AM05 run on manganese telluride (MnTe5) (space group P2/m) finished: DOS within ~0.4 eV of EF = 0.429 states/eV per atom, max. atomic spin moment ms = 3.664 μ_B
hybrid DFT (HSE06) run on Ba-Co-Ga compound Ba2CoGa (space group R3m), at the lattice parameters of Ba2PtGa finished: DOS within ~0.2 eV of EF = 0.795 states/eV per atom
LDA (VWN) run on B2NP (space group P-4m2), under 4 GPa pressure finished: calculated band-gap energy = 0.44 eV
DFT (PBEsol) run on Zr-Nb-Ag compound Zr3NbAg2 (space group P4/mmm) finished: (ρλ)_c = 16.57 10⁻¹⁶ Ω m²
hybrid DFT (HSE06) run on Mn2GaC MAX phase (space group P6_3/mmc) finished: volume per atom = 12.0 A^3/atom
DFT (PBEsol) run on HfNbCN (space group R3m) finished: heat of formation = -1.22 eV atom⁻¹
PET-OMAD-S (machine-learned potential) run on cesium potassium palladium germanide (CsKPdGe2) (space group P-6m2), -1% (10-10) biaxial strain finished: softest optical mode frequency at q = 0 (negative if unstable) = 17.54 1/cm
rVV10 run on AuAsSe (space group Cm), at the lattice parameters of AuAsTe finished: DOS within ~0.2 eV of EF = 0.287 states/eV per atom
DFT (r2SCAN) run on calcium zirconium phosphide (CaZrP2) (space group R-3m) finished: bulk elastic modulus = 86 GPa
DFT (r2SCAN) run on epsilon-Ti2N (space group P42/mnm), -2% biaxial strain in the (110) plane finished: softest optical mode frequency at q = 0 (negative if unstable) = 62.16 1/cm
hybrid DFT (HSE06) run on Ti2Sn (space group I4/mmm), +2.4% shear strain between [001] and [100] finished: calculated band-gap energy = 0.00 eV
HSE12 run on ordered Sn0.5Ge2.5Pb (space group R3m) finished: DOS within ~0.2 eV of EF = 0.219 states/eV per atom
DFT (PBEsol) run on Ta-Mo-W compound TaMo2W3 (space group P4/mmm) finished: resistivity ρ at 300 K = 5.1 μΩ cm
GW (G0W0@PBEsol) run on thallium cadmium rhodium chloride (TlCdRhCl6) (space group P312), +1% (10-10) biaxial strain finished: calculated band-gap energy = 3.24 eV
evGW0@r2SCAN run on cesium lithium iridium chloride (Cs2LiIrCl6) (space group P-3m1) finished: calculated band-gap energy = 5.12 eV
DFT (LDA) run on Be2CdS2Se (space group Cmc2_1) finished: volume per atom = 17.4 A^3/atom
DFT (PBEsol) run on MgSiO3 (space group R3c) finished: me* = 0.43 mₑ
PET-OMAD-S (machine-learned potential) run on Ba6S5Te (space group C2/m) finished: volume per atom = 33.5 A^3/atom
GAM run on Sc-Ni-Co-In compound ScNiCoIn (space group F-43m) finished: C12 = 67.58 GPa, C44 = 91.22 GPa, max. atomic spin moment ms = 1.147 μ_B, Hill-averaged Poisson ratio = 0.212, longitudinal sound speed in the polycrystalline material = 5.240 km/s, polycrystalline transverse sound velocity = 3.167 km/s
DFT (PBEsol) run on MgCd2STe2 (space group I-4m2) finished: calculated band-gap energy = 1.08 eV
hybrid DFT (HSE06) run on silver zinc indium oxide (AgZn2InO4) (space group I-42m) finished: me* = 0.20 mₑ
PBEsol+D3 run on ordered Mg0.4Zn0.6S0.2Te0.8 (space group R3m) finished: heat of formation = -0.56 eV atom⁻¹
r2SCAN+rVV10 run on Cu2CdGeTe4 (space group I-42m), at 0.5 GPa finished: volume per atom = 27.9 A^3/atom
MACE-MPA-0 (machine-learned potential) run on YInOSe2 (space group P4/nmm) finished: isotropic shear modulus μ (Hill approximation) = 30.98 GPa, polycrystalline Young's modulus (Hill) = 80.58 GPa, C11 = 118.9 GPa, C12 = 38.84 GPa, C13 = 50.87 GPa, C33 = 88.95 GPa
DFT (PBEsol) run on Ba2Zn3Si (space group P-6m2) (remark: without LO-TO splitting) finished: highest-frequency Γ mode without LO–TO splitting = 260 1/cm
DFT (PBEsol) run on barium silver antimonide (BaAgSb) (space group P-6m2) finished: volume per atom = 30.6 A^3/atom; vs lab value: BaAgSb (P63/mmc): volume = 30.99 Å³/atom (diffraction)
hybrid DFT (HSE06) run on orthorhombic InVO4 finished: heat of formation = -2.13 eV atom⁻¹
PET-OMAD-S (machine-learned potential) run on Zn-Au compound ZnAu3 (space group Pm-3m) (remark: without LO-TO splitting) finished: highest-frequency Γ mode without LO–TO splitting = 153 1/cm
AM05 run on MgAg2SiS4 (space group P-42m) finished: calculated minimum direct band gap = 1.609 eV
SevenNet-0+D3(BJ) (machine-learned potential) run on Ca4PBiBr2 (space group P2/m) finished: volume per atom = 28.7 A^3/atom
GFN1-xTB (tight binding) run on Ga2AlBAs4 (space group P3m1) finished: C44 = 24.92 GPa, Hill-averaged Poisson ratio = 0.313, Vickers hardness predicted by an empirical model = 4.866 GPa, longitudinal sound speed in the polycrystalline material = 4.966 km/s, polycrystalline transverse sound velocity = 2.590 km/s, elastic Debye temperature θD = 314.7 K
DFT (PBEsol) run on In2AlP2As (space group P3m1) finished: polycrystalline transverse sound velocity = 2.774 km/s, elastic Debye temperature θD = 317.0 K